{"formula": "α-SnSe", "case": "2D sheet, 3 layers", "experiment": "SnSe (orthorhombic (GeS-type, Pnma)): ionisation energy = 4.92 eV ((100) face, XPS secondary cut-off)", "xc": "LDA", "ionisation energy [eV]": 4.5}
{"formula": "KFeCl3", "sg": "Pnma, no. 62", "case": "(001) face, 7.1 Å film", "xc": "LDA", "ionisation energy [eV]": 4.1}